| Crystal | Space group | Case | Functional | Result | experiment |
|---|---|---|---|---|---|
| cubic Ra2LaOsO6 | #225 | - | HSE06 | magnetic moment 0.3 μB per atom | - |
| W2TiSi2C5 | P3m1 | - | rSCAN | calculated band gap 0.0 eV | - |
| orthorhombic Ti3CrCN | #38 | 120° spin-spiral state | LDA | magnetic moment 0.0 μB per atom | - |
| Mg2Ge2P3As | Pm | -3% uniaxial strain along [001] | r²SCAN0 | energy relative to the unstrained cell 5.626 meV/atom; uniaxial stress, positive in tension -2.704 GPa | - |
| rhombohedral MnPtS2 | #166 | AFM, alternating (0001) planes | PBEsol | volume 15 Å³ per atom | - |
| V3Co | Pm-3n | -2% uniaxial strain along [001] | PET-OMAD-S (machine-learned potential) | volume 12 Å³ per atom | - |
| monoclinic Ni3Sn4 | #12 | shear strain of +1.5% between the [001] and [010] directions | PET-OMAD-S (machine-learned potential) | energy relative to the unstrained cell 0.674 meV/atom; shear stress 0.803 GPa | - |
| B1 LiBr | - | - | LDA | volume 19 Å³ per atom | volume 20.81 Å³/atom (diffraction) |
| orthorhombic CdNi2 | #62 | - | r²SCAN+rVV10 | magnetic moment 0.1 μB per atom | - |
| 2H β-CuCNS | - | -4.5% axial strain in the [11-20] direction | r²SCAN | hole mass (harmonic mean over directions) 0.860 m_e; energy relative to the unstrained cell 4.360 meV/atom; uniaxial stress, positive in tension -1.751 GPa | - |
| tetragonal CdMnGe | #129 | in the CdMnSi lattice | r²SCAN | mean distance to the nearest neighbour 2.555 Å; mean distance from the Ge site to its 9 nearest neighbours 2.654 Å | - |
| monoclinic C8H18N2Se4 | #12 | - | r²SCAN+rVV10 | hole mass (harmonic mean over directions) 2.314 m_e | - |